Computed values

At the HSE06 hybrid DFT level, Bi$_2$InSe$_4$I [C2/m] shows a calculated widest gap near the Fermi level of 1.755 eV and a calculated gap between filled and empty levels of 1.755 eV. According to BLYP, a neutral lead vacancy (VPb) in K$_2$PbZrSe$_4$ [P2/m] (32-atom simulation cell) has a calculated widest gap near the Fermi level of 0.655 eV and a calculated gap between filled and empty levels of 0.117 eV. According to r2SCAN+D3(BJ), substitutional phosphorus on the sulfur site (PS) (4-fold site) in Bi$_2$OS$_2$ [Cmme] (site fraction 1/12) has a calculated widest gap near the Fermi level of 0.601 eV and a calculated gap between filled and empty levels of 0.000 eV. In the lab, Bi2OS2 (P4/nmm) shows an optical gap of 0.99 eV (from a Tauc plot that assumes a direct transition, at an unstated temperature, by diffuse reflectance, on a powder). At the HSE06 hybrid DFT level, a neutral selenium vacancy (VSe) (3-fold site) in CaCr$_2$Se$_4$ [P2/m] (28-atom simulation cell) (remark: doubtful) shows a calculated widest gap near the Fermi level of 0.683 eV. At the r2SCAN meta-GGA level, substitutional gallium on the indium site (GaIn) (site 3 of 8) in In$_8$Te$_2$Se$_3$S$_3$ [Pm] (site fraction 1/16) shows a calculated widest gap near the Fermi level of 0.955 eV and a calculated gap between filled and empty levels of 0.955 eV. According to DFT-LDA, perovskite YGaO$_3$ [Pnma] has a calculated widest gap near the Fermi level of 4.028 eV and a calculated gap between filled and empty levels of 4.028 eV. According to HSE12, VSbO$_5$ [C2/c] has a calculated widest gap near the Fermi level of 3.993 eV and a calculated gap between filled and empty levels of 3.993 eV. According to r2SCAN meta-GGA, substitutional tellurium on the bromine site (TeBr) in CsGeBiBr$_6$ [P312] (site fraction 1/18) has a calculated widest gap near the Fermi level of 1.841 eV and a calculated gap between filled and empty levels of 0.827 eV. At the HSE06 hybrid DFT level, a neutral phosphorus vacancy (VP) (site 2 of 4) in In$_3$Al$_3$P$_4$As$_2$ [P3m1] (36-atom simulation cell) (remark: doubtful: a hybrid seldom loses a moment, so this one has probably kept a false state from its start) shows a calculated widest gap near the Fermi level of 0.651 eV, a calculated gap between filled and empty levels of 0.000 eV, a net spin moment of the cell of 0.000 μB and a largest spin moment on one atom of 0.000 μB. According to rev-vdW-DF2, W2STe3 [Pmn21] has a calculated widest gap near the Fermi level of 0.672 eV and a calculated gap between filled and empty levels of 0.672 eV. At the HSE06 hybrid DFT level, a neutral Y-on-V antisite in scheelite-type YVO4 [I41/a] (24-atom cell) (remark: doubtful) shows a calculated widest gap near the Fermi level of 1.718 eV. In the lab, undoped YVO4 (I41/amd) shows a band gap of 3.8 eV. At the HSE06 hybrid DFT level, a neutral tin vacancy (VSn) (site 1 of 2) in PbSnO$_3$ (lead metastannate) [C2/c] (40-atom simulation cell) shows a calculated widest gap near the Fermi level of 1.937 eV and a calculated gap between filled and empty levels of 1.937 eV. Experimentally, undoped PbSnO3 (Fd-3m) has a band gap of 2.8 eV (powder, UV-vis diffuse reflectance). According to r2SCAN+D3(BJ), a sheet of Sb4Se3Te3 has a calculated widest gap near the Fermi level of 0.772 eV and a calculated gap between filled and empty levels of 0.772 eV. According to r2SCANh, substitutional carbon on the oxygen site (CO) (next to 1 Al and 1 Si) in sillimanite (Al$_2$SiO$_5$) (site fraction 1/20) has a calculated widest gap near the Fermi level of 3.220 eV, a calculated gap between filled and empty levels of 3.220 eV, a net spin moment of the cell of 2 μB and a largest spin moment on one atom of 0.836 μB. Experimentally, undoped Al2SiO5 (Pnma) has a band gap of 9.1 eV (single crystal, XPS valence edge plus core-level electron energy loss onset). According to HSE06 hybrid DFT, substitutional bromine on the oxygen site (BrO) in akimotoite (magnesium metasilicate) (with 4.17% bromine) has a calculated widest gap near the Fermi level of 4.226 eV, a calculated gap between filled and empty levels of 1.814 eV, a net spin moment of the cell of 1 μB and a largest spin moment on one atom of 0.186 μB. Experimentally, undoped MgSiO3 (enstatite, Pbca) has a band gap of 8.8 eV (300 K, normal-incidence specular reflectance). At the r2SCAN+D3(BJ)-ATM level, TlGaF$_6$ [R$\bar{3}$] shows a calculated widest gap near the Fermi level of 3.632 eV and a calculated gap between filled and empty levels of 3.632 eV.